First-principles data

compound	space group	system	functional	remark	V/N [A^3/atom]	experiment
Al₄Ir₃Pt	#229	-	LDA	-	13.4	-
C₁₄H₁₀N₂	#14	-	PBEsol+D3	-	8.5	volume = 9.51 Å³/atom (296 K, diffraction)
CH₄	#217	external pressure of 1 GPa	r2SCAN+D3(BJ)	doubtful: two programs disagree under rVV10	7.9	-
BaSiO₃	#19	-2.4% isotropic strain within the (100) plane	rigid-ion Morse (force field)	-	15.9	-
Ga₄Fe₂Sc	#139	external pressure of 8 GPa	GGA-PBEsol	-	13.3	-
α-Ti	-	+1% isotropic strain within the (112̄0) plane	spline MEAM (force field)	-	17.6	unstrained Ti (P63/mmc): volume = 17.66 Å³/atom (diffraction)
CuAu₅Ag	#44	-	GGA-PBEsol	-	16.2	-
Ti6C5S	C2/m	-	GGA-PBEsol	-	10.7	-